First-principles data

As measured, OsO2 (P42/mnm) has a volume of 10.75 Å³/atom (diffraction). According to optB88-vdW, rutile osmium dioxide has an average volume per atom of 10.8 Å^3/atom.

According to DFT (PBEsol), CaMg2Bi2 (P-3m1) has a calculated minimum direct band gap of 0.507 eV.

Measurements on SiO2 (amorphous) find an electron mass of 0.5 m_e (film, tunnelling effective mass, thermally grown thin oxide, Fowler-Nordheim tunnelling). According to DFT (PBEsol), alpha-quartz silica has an electron effective mass m* of 0.50 m_0.

According to DFT (PBEsol), rhombohedral KO3Br (R3m, #160) (+1.2% isotropic strain within the (0001) plane) has a lowest optical phonon frequency at Γ (imaginary shown as negative) of 94.88 cm^-1.

Experimentally, unstrained SiC (3C, F-43m) has a hole mass of 0.45 m_e. At the DFT (PBEsol) level, 3C-silicon carbide (F-43m, #216) (uniaxial strain ∥ [001]: -2%) shows a harmonic mean of the directional hole effective masses of 0.489 m_0, a ΔE vs. the undeformed cell of 4.293 meV per atom and a uniaxial stress (+ tensile, − compressive) of -6.085 GPa.

At the r2SCAN meta-GGA level, tetragonal Ta2RuAl (I4/mmm, #139) (lattice parameters set to Ta2RuCu values) shows a DOS within ~0.2 eV of E_F of 0.898 states/eV per atom, an average electron speed at the Fermi level of 4.394 10⁵ m/s, an intraband plasma frequency ω_p (isotropic average) of 6.199 eV, an intraband plasma frequency ω_p (E ∥ ab) of 5.615 eV, an ω_p ∥ c of 7.228 eV and a direction-averaged resistivity scaling figure of merit (ρ_0λ) of 6.883 10⁻¹⁶ Ω m².

In the lab, KNbS2 (P63/mmc) shows a volume of 19.65 Å³/atom (diffraction). At the PET-OMAD-S (machine-learned potential) level, hexagonal KNbS2 (P6_3/mmc, #194) shows an average volume per atom of 19.5 Å^3/atom.

At the PET-OMat-S (machine-learned potential) level, hexagonal VNb2C (P6_3/mmc, #194) (remark: not the ground state) shows an average volume per atom of 14.5 Å^3/atom.

At the DFT (PBE) level, tetragonal rhodium diselenide (RhSe2) (P4_2/mnm, #136) (remark: without LO-TO splitting) shows a highest optical phonon frequency at Γ of 248 cm^-1.

In experiments on Sn (Fd-3m) at ambient pressure, the volume is 34.19 Å³/atom (diffraction). According to GFN1-xTB (tight binding), alpha-Sn (Fd-3m) (at 1.5 GPa) has an average volume per atom of 33.6 Å^3/atom.

At the DFT (PBEsol) level, CrB-type ScSi (Cmcm) shows a bulk modulus B_0 of 108 GPa.

Experimentally, unstrained InP (zincblende, F-43m) has a thermal conductivity of 0.7 W/(cm K) (300 K) and a thermal conductivity of 68 W/(m K) (298 K). According to PET-OMat-S+D3(BJ) (machine-learned potential), zinc-blende indium phosphide (+1.5% isotropic strain within the (001) plane) has a direction-averaged lattice contribution to the thermal conductivity at 300 K of 68.03 W/mK, a phonon thermal conductivity κ_ph in the plane normal to c at 300 K of 68.40 W/mK, a phonon thermal conductivity along the c-axis at 300 K of 67.28 W/mK and an average lattice thermal conductivity of the isotopically pure crystal at 300 K of 68.70 W/mK.

In experiments on unstrained TaB2 (P6/mmm), the volume is 8.81 Å³/atom (diffraction). According to PET-MAD-S 1.6 (machine-learned potential), AlB2-type TaB2 (P6/mmm) (-3.6% uniaxial strain along [11-20]) has an average volume per atom of 9.0 Å^3/atom.

As measured, LaCd (Pm-3m) has a volume of 29.66 Å³/atom (diffraction). According to r2SCAN meta-GGA, B2 LaCd has an average volume per atom of 30.4 Å^3/atom.

In the lab, TiC (Fm-3m) shows a resistivity of 52.5 μΩ cm (cubic). At the r2SCAN meta-GGA level, B1 titanium carbide shows a resistivity ρ at 300 K of 11.8 μΩ cm.

At the DFT (PBEsol) level, rhombohedral diyttrium carbide (Y2C) (R-3m, #166) (uniaxially strained by +3% along [0001], zero transverse strain) shows a DOS within ~0.2 eV of E_F of 0.916 states/eV per atom, an average electron speed at the Fermi level of 2.408 10⁵ m/s, an intraband plasma frequency ω_p (isotropic average) of 2.676 eV, an intraband plasma frequency ω_p (E ∥ ab) of 3.060 eV, an ω_p ∥ c of 1.663 eV and a direction-averaged resistivity scaling figure of merit (ρ_0λ) of 17.89 10⁻¹⁶ Ω m².

At the r2SCAN meta-GGA level, tetragonal NiAgCu2 (P4/mmm, #123) shows a basal-plane resistivity scaling figure of merit (ρ_0λ) of 9.573 10⁻¹⁶ Ω m², an out-of-plane (c-axis) ρλ product of 8.522 10⁻¹⁶ Ω m², a VRH Poisson's ratio of 0.354, a v_L (polycrystal) of 4.809 km/s, a v_t (polycrystal) of 2.284 km/s and a θ_D^el of 328.7 K.

At the MS2 level, hcp cadmium (at 2 GPa) shows a DOS within ~0.2 eV of E_F of 0.217 states/eV per atom and an average electron speed at the Fermi level of 14.20 10⁵ m/s.

At the optB88-vdW level, CsIn (Fd-3m) (remark: doubtful) shows a DOS within ~0.2 eV of E_F of 0.300 states/eV per atom.

At the DFT (PBEsol) level, face-centered cubic gold (+2% equibiaxial strain in (001), other strain components zero) shows a basal-plane resistivity scaling figure of merit (ρ_0λ) of 8.577 10⁻¹⁶ Ω m², an out-of-plane (c-axis) ρλ product of 8.653 10⁻¹⁶ Ω m², a ΔE vs. the undeformed cell of 13.33 meV per atom and a mean in-plane stress σ_∥ (positive = tensile) of 6.106 GPa.

According to PET-MAD-S 1.6 (machine-learned potential), AuIn2 (Fm-3m) (+3% biaxial strain in the (111) plane) (remark: without LO-TO splitting) has a highest optical phonon frequency at Γ of 116 cm^-1.

According to PET-MAD-S 1.6 (machine-learned potential), tetragonal W7Ta (P-4m2, #115) has a C44 of 97.82 GPa, a VRH Poisson's ratio of 0.279, a v_L (polycrystal) of 4.599 km/s, a v_t (polycrystal) of 2.546 km/s and a θ_D^el of 332.2 K.

Experiment gives unstrained ZnO (zinc blende, F-43m) a band gap of 3.27 eV. According to GW (G0W0@PBE), B3 zinc oxide (+1% isotropic strain within the (001) plane) has a calculated minimum direct band gap of 1.756 eV.

When TlI (Cmcm) is measured, the volume is 38.86 Å³/atom (diffraction). According to PET-OMat-S (machine-learned potential), orthorhombic thallium iodide (TlI) (Cmcm, #63) has an average volume per atom of 42.4 Å^3/atom.